Calculated properties

Within DD-r2SCANH with spin-orbit coupling, Lu2YN2I3 (space group C2/m) is found to have an excess of the least direct gap over the band gap by DD-r2SCANH of 0.07 eV.
Within r2SCAN+U+rVV10, K3Cr4F12 (space group P2/c) is found to have a formation energy of -2.92 eV per atom.
the Hf-Ir compound HfIr (space group Cmcm) was studied in GGA-PBE, where its net magnetic moment equals 0.00 μB per atom.
lithium manganese iron oxide (LiMnFe2O4) (space group P-1) (element: Fe) was studied in PBEsol+U+V, where its mean U by linear response equals 6.18 eV, its mean V to the ligands by linear response equals 0.80 eV and its d share of the valence-band top by PBEsol+U+V equals 31 %.
Within r2SCAN+rVV10, the Eu-Pt-Bi compound EuPtBi (space group F-43m) is found to have a density of 11.61 g/cm³, an energy above competing phases of 71 meV/atom, a cohesive energy of 4.55 eV/atom and a states at Fermi level of 1.61 per eV per atom.
Within GGA-PBE, ZrBeC (space group P63/mmc) is found to have a density of 5.98 g/cm³, an energy above competing phases of 29 meV/atom, a cohesive energy of 6.51 eV/atom and a states at Fermi level of 0.11 per eV per atom.
lithium copper germanide (LiCuGe) (space group P-6m2) (no spin) was studied in r2SCAN meta-GGA, where its volume equals 14.2 Å³ per atom.
Within r2SCAN+rVV10, BeAlReO6 (space group P-421m) is found to have a density of 5.19 g/cm³ and a cohesive energy of 6.00 eV/atom.
Within r2SCAN meta-GGA, potassium trisulfide (K2S3) (space group Cmc2_1) is found to have an electronic permittivity by r2SCAN of 3.81.
Li9Sn2Si (space group P-3m1) was studied in the RPA on formation and cohesion (on PBEsol's orbitals) (remark: from white Sn), where its formation energy by the RPA equals -0.37 eV per atom.
lithium hafnium bismuth oxide (LiHfBiO) (space group P4/nmm) was studied in HSE06 hybrid DFT, where its calculated least direct gap equals 0.90 eV, its density equals 9.86 g/cm³ and its energy above competing phases equals 154 meV/atom.
rhombohedral Al4C3 (space group R-3m) was studied in diffusion Monte Carlo on cohesion (with LDA's fixed nodes, against r2SCAN), where its correction by diffusion Monte Carlo to the cohesive energy equals -0.03 eV per atom.
Within r2SCAN+rVV10, copper tin telluride (Cu5Sn2Te7) (space group C2) is found to have a volume of 27.6 Å³ per atom.
vacancy-ordered double perovskite rubidium hexabromopalladate was studied in r2SCAN+rVV10, where its volume equals 30.6 Å³ per atom. Experiment gives it a volume of 27.94 Å³/atom (diffraction).
the Y-Ni-Zn compound Y2Ni3Zn14 (space group R-3m) was studied in r2SCAN meta-GGA, where its net magnetic moment equals 0.00 μB per atom.
Within HSE06 hybrid DFT, weberite-type Nd3NbO7 (space group Cmcm) (remark: 4f levels left out) is found to have a calculated band gap of 4.40 eV.